{"formula": "In2Ga6As6BiP", "sg": "Imm2", "xc": "DFT-PBEsol", "cell volume per atom [A^3/atom]": 24.7}
{"formula": "RbLuSe2", "sg": "R-3m", "case": "neutral Rb vacancy, 28-atom cell, from the pure elements", "xc": "MACE-MPA-0 (machine-learned potential)", "ΔEf [eV]": 1.88}
{"formula": "Co", "sg": "Fm-3m", "xc": "DFT-PBEsol", "lattice parameter a [Å]": 3.477, "crystal density [g/cm^3]": 9.309, "average distance from each atom to its closest neighbor [Å]": 2.459, "Co–neighbour distance averaged over the 12 closest atoms [Å]": 2.459, "experiment": "a = 3.544 Å (γ (β), face-centered cubic), density 8.8 g/cm³ (fcc, 298 K)"}
{"formula": "NbSi2", "sg": "P3_212", "xc": "LAK", "N(E) within ~0.4 eV of EF [states/eV per atom]": 0.293}
{"formula": "IrTiO4", "sg": "Cmmm", "case": "(100) face, 9.5 Å thick film", "xc": "DFT-PBE", "remark": "doubtful: it includes the strain energy of another functional's geometry", "γ_surf [J m⁻²]": 1.36}
{"formula": "MoSnPtSe6", "sg": "R3", "xc": "rev-vdW-DF2", "formation energy [eV per atom]": -0.33}
{"formula": "Ag3LiCl4", "sg": "C2/m", "xc": "PET-OMat-S+D3(BJ) (machine-learned potential)", "frequency of the lowest Γ-point optical mode (negative values denote imaginary frequencies) [cm^-1]": 40.36}
{"formula": "wurtzite BeO", "sg": "P6_3mc", "xc": "PW91", "calculated Eg [eV]": 7.68, "experiment": "band gap 10.59 eV (wurtzite)"}
{"formula": "NbTaN2", "sg": "P-6m2", "case": "W(Ta), 1/8 substitution", "xc": "LAK", "remark": "doubtful: it includes the strain energy of another functional's geometry", "energy of substitution [eV]": 1.90}
{"formula": "CrB-type VB", "sg": "Cmcm", "case": "(001) surface, 5.9 Å film", "xc": "MACE-MPA-0 (machine-learned potential)", "γ_surf [J m⁻²]": 3.77}
{"formula": "Ti2CaSrO6", "sg": "I-42m", "xc": "DFT-PBEsol", "cell volume per atom [A^3/atom]": 11.4}
{"formula": "NiCoB2", "sg": "Amm2", "case": "(010) face, 4.3 Å thick film", "xc": "DFT-PBE", "remark": "doubtful: it includes the strain energy of another functional's geometry", "γ_surf [J m⁻²]": 2.93}
{"formula": "HfZr3N4", "sg": "P-1", "case": "neutral N vacancy (next to 1 Hf and 5 Zr), 32-atom cell", "xc": "DFT-PBEsol", "N(E) within ~0.4 eV of EF [states/eV per atom]": 0.330}
{"formula": "TlAgSe", "sg": "Pnma", "case": "(010) face, 9.2 Å thick film", "xc": "PBE0@PBE", "calculated Eg [eV]": 2.52}
{"formula": "AlGa5N6", "sg": "P31m", "case": "(10-10) face, 14.4 Å thick film", "xc": "PBE0@PBE", "calculated Eg [eV]": 3.90}
{"formula": "diamond-cubic Ge", "case": "(111) face, 10.0 Å thick hydrogen-passivated film", "xc": "hybrid DFT (HSE06)", "calculated Eg [eV]": 1.02}
{"formula": "PdSeS", "sg": "Pca2_1", "case": "(010) face, 11.4 Å thick film", "xc": "revPBE", "IP [eV]": 5.07}
{"formula": "ilmenite-type LiTaO3", "sg": "R-3", "xc": "DFT-PBE", "electron band mass [mₑ]": 2.70}
{"formula": "In2GaAl2P5", "sg": "R3m", "case": "Zn substituting for In (site 1 of 2), 1 in 8", "xc": "PBE+D3(BJ)", "remark": "doubtful: a missing or small moment may come from starting with too little spin, or none", "net spin magnetic moment per cell [Bohr magnetons]": 0.000, "largest local spin magnetic moment μ_spin [Bohr magnetons]": 0.000}
{"formula": "InScN2", "sg": "P4/mmm", "case": "(110) face, 9.1 Å thick film", "xc": "hybrid DFT (HSE06)", "calculated minimum direct band gap [eV]": 1.628}
{"formula": "BiNaSeTe", "sg": "R3m", "case": "(11-20) face, 8.7 Å thick film", "xc": "hybrid DFT (HSE06)", "IP [eV]": 5.37}
{"formula": "InAl3Sc6N10", "sg": "Pm", "xc": "PET-MAD-S 1.6 (machine-learned potential)", "formation energy [eV per atom]": -1.70}
{"formula": "PbSnSe2", "sg": "P4/mmm", "xc": "WC", "remark": "doubtful: it includes the strain energy of another functional's geometry", "mixing energy relative to SnSe and PbSe in the Fm-3m structure [meV atom⁻¹]": 5.402}
{"formula": "C15 Bi2K", "xc": "DFT-PBEsol", "calculated Eg [eV]": 0.00, "experiment": "band gap 0 eV (a metal, no gap)"}